First-principles data

orthorhombic CdSeO4 (Cmcm) by DFT-PBE => ΔE_f -0.8 eV/atom; vs lab value: CdSeO4 (phase not stated): formation enthalpy = -151.3 kcal/mol, or -1.094 eV/atom (298 K)
rhombohedral GeBi2Te4 (R3m) by DFT-r2SCAN (remark: doubtful: it includes the strain energy of another functional's geometry) => ΔE_f -0.2 eV/atom; vs lab value: GeBi2Te4 (R-3m): formation enthalpy = -149.8 kJ/mol (powder, 298 K, EMF of concentration cells)